Mo4AlS8 in F-43m, at 4.5 GPa | rSCAN | theoretical band gap: 0.0 eV
Pb2SSe in #123 | hybrid DFT (HSE06) | theoretical band gap: 0.8 eV; vs lab value: PbS0.5Se0.5 (alloy, Fm-3m): band gap 0.33 eV (300 K)
PbGeSe3 in #160 | rev-vdW-DF2 | theoretical band gap: 0.0 eV
ZnNiLa2Sb4 in #115 | DFT-PBEsol | theoretical band gap: 0.0 eV
GePS3 in #7 | DFT (r2SCAN) | theoretical band gap: 2.4 eV
AlInB2N4 in #160 | DFT-PBE | theoretical band gap: 0.8 eV
Cs2Ge2Br3I3 in #47 | DFT (LDA) | theoretical band gap: 0.0 eV
zinc blende ZnS | DFT-PBEsol | theoretical band gap: 2.1 eV; vs lab value: band gap 3.54 eV (β, 300 K)
ZnBe2F6 in #21, ε_biax = +0.8% in the (001) plane | HSE06@PBE | theoretical band gap: 8.4 eV
In4AsN3 in #215, uniaxial strain ε = +0.75% along [111] | PBE+SOC | theoretical band gap: 0.0 eV
PbCrO4 in Pnma | HSEsol | theoretical band gap: 2.8 eV; vs lab value: PbCrO4 (P21/c): band gap 2.3 eV
Ge2SiC in #8, ε = +4.5% along [001], all other strain components zero | DFT-PBEsol | theoretical band gap: 0.0 eV
Ge3Si3N8 in Cc | HSE06@PBE | theoretical band gap: 4.7 eV
GaInAl2O6 in #187 | DFT-PBEsol | theoretical band gap: 1.9 eV
ZnPbCs2Br6 in #25, under 3 GPa pressure | DFT (r2SCAN) | theoretical band gap: 2.1 eV
fcc niobium | DFT-PBEsol | theoretical band gap: 0.0 eV; vs lab value: Nb (Im-3m): band gap 0 eV (a metal, no gap)